Calculated properties

formula; space group; system; theory; remark; result; lab value
Hf₂ScKO₆; Amm2; at 10 GPa; DFT (PBE); -; mean atomic volume 13.1 Å³ per atom; -
NiAs-type MnSe; P63/mmc; +1% uniaxial strain along [1-100]; r2SCAN meta-GGA; -; theoretical bandgap 1.13 eV; unstrained MnSe (NaCl type, Fm-3m): band gap = 2.5 eV
tetragonal YOCl; P4/nmm; +1.5% biaxial strain in the (001) plane; DFT (PBEsol); -; "cell parameter a 3.922 Å; c 6.449 Å; ρ 4.700 g/cm3; mean distance to the closest neighbouring atom 2.475 Å; shortest center-to-vertex distance in the Cl coordination polyhedron 2.945 Å; first-shell Cl bond distance (max.) 3.922 Å"; unstrained YOCl (PbFCl type, P4/nmm): a = 3.903, c = 6.597 Å
CuGe₂SnO₅; P3m1; +0.5% biaxial strain in the (0001) plane; rev-vdW-DF2; -; "N(E) within ~0.2 eV of EF 0.253 states/eV per atom; spin polarization near the Fermi level -33.88 %; max. atomic spin moment ms 0.136 μB; strain energy 0.493 meV/atom; average in-plane stress (tensile positive) 1.217 GPa"; -
ordered Na₀.₅Li₁.₅CO₃; C2/m; at 12 GPa; GLLB-SC; doubtful; orientationally averaged effective hole mass (harmonic average) 2.150 mₑ; -
NbAs; P6₃/mmc; -; DFT (PBE); -; elastic Debye temperature θD 430.8 K; NbAs (Weyl semimetal phase, I41md): Debye temperature = 450 K (single crystal, calorimetric, thermal relaxation calorimetry)
orthorhombic TaNaO₃; Pnma; -1% uniaxial strain along [001]; DFT (PBE); -; "first-shell Ta bond distance (max.) 1.999 Å; average strain perpendicular to the loading direction 0.174 %"; -
VWS₂Te₂; P3m1; on the lattice of WMoS2Te2; r2SCAN+rVV10; -; magnetic moment 0.17 μB per atom; -
PbSi₃C₄; P3m1; -; optB88-vdW; -; mean atomic volume 12.6 Å³ per atom; -
BiAgCs₂F₆; Fm3̄m; -; DFT-LDA; doubtful; min. optical phonon freq. at Γ (imag. as negative) -49.61 1/cm; -
ordered Cd₀.₇₅Mg₀.₂₅Se₀.₇₅Te₀.₂₅; P3m1; +0.5% uniaxial strain along [11-20]; HSE06@PBE; -; theoretical minimum direct band gap 1.433 eV; -
hexagonal CdTe; -; -; PET-OMat-S+D3(BJ) (machine-learned potential); -; min. optical phonon freq. at Γ (imag. as negative) 24.60 1/cm; -
Ni₂Sr₃O₅; Immm; +1.2% biaxial strain in the (100) plane; PBE+U; -; magnetic moment 0.15 μB per atom; -
wurtzite BeSe; -; +3% biaxial strain in the (0001) plane; HSE06@PBE; -; theoretical minimum direct band gap 4.491 eV; unstrained BeSe (zincblende, F-43m): smallest direct gap = 5.5 eV (direct gap at zone centre)
Si₆C₅Ge; P3m1; -; rev-vdW-DF2; -; N(E) within ~0.4 eV of EF 0.143 states/eV per atom; -
ordered NbAs₀.₅P₀.₅; Imm2; +0.5% uniaxial strain along [100]; DFT (PBE); -; "strain energy 0.302 meV/atom; tension-positive uniaxial stress 1.085 GPa"; -
ReVSe₄; P6̄m2; -; r2SCAN meta-GGA; -; "N(E) within ~0.2 eV of EF 0.558 states/eV per atom; spin polarization near the Fermi level 17.36 %; max. atomic spin moment ms 0.912 μB"; -
Ba2SnPbO6; P4/mmm; -; DFT (PBEsol); -; mean atomic volume 15.0 Å³ per atom; -
BiNaO₃; R3̄; on the lattice of NaNbO3; GLLB-SC; -; average electron effective mass 0.52 mₑ; -
MoTiLi₂O₆; R3; -1.5% biaxial strain in the (11-20) plane; PET-OMAD-S+D3(BJ) (machine-learned potential); -; "strain energy 3.609 meV/atom; average in-plane stress (tensile positive) -4.062 GPa"; -
MoSc₂N₂O₂; P6̄m2; on the lattice of Y2MoN2O2; RPBE; -; magnetic moment 0.12 μB per atom; -
PbCdS₂; P4̄m2; on the lattice of CdHgS2; DFT-LDA; -; "mean distance to the closest neighbouring atom 2.451 Å; mean Pb-site bond distance (CN = 4) 2.644 Å"; -
Zn₂Cd₃MgO₆; P3m1; +2.25% shear strain between [11-20] and [1-100]; DFT (PBE); -; "strain energy 0.620 meV/atom; σ_shear 0.611 GPa"; -
AgKI₂; P3̄m1; -; PET-MAD-S 1.6 (machine-learned potential); without LO-TO splitting; highest Γ-point phonon frequency 136 1/cm; -
ZrAl₂ZnN₄; Pm; at 9 GPa; DFT (PBEsol); -; mean atomic volume 11.4 Å³ per atom; -
MoSe2; -; sheet; DFT-LDA; -; ionisation energy 5.40 eV; -
ordered Hg₀.₅Zn₀.₅Te; P4̄m2; +3% biaxial strain in the (110) plane; PET-OMat-S (machine-learned potential); -; mean atomic volume 33.8 Å³ per atom; -
SnGeSi4N8; Pm; -3% biaxial strain in the (001) plane, other dimensions held; DFT (PBEsol); -; theoretical minimum direct band gap 3.042 eV; -
SnSi₂O₆; C2; +1.5% biaxial strain in the (001) plane, other dimensions held; HSE06@PBE; -; theoretical bandgap 5.21 eV; -
TaLi₅O₅; C2/m; -0.8% uniaxial strain along [100]; rSCAN; -; mean atomic volume 9.6 Å³ per atom; -
Pd2TeSeS2; Pc; +2.4% uniaxial strain along [001]; DFT (PBEsol); doubtful: it relaxed to a cell whose proportions differ from the given one's by over 8%; "strain energy 0.313 meV/atom; tension-positive uniaxial stress 0.238 GPa"; -
ZrSSe; P3m1; -1.2% uniaxial strain along [11-20]; DFT (PBE); -; theoretical bandgap 0.27 eV; ZrSSe (P-3m1): band gap = 1.46 eV (single crystal, n-type, approximate)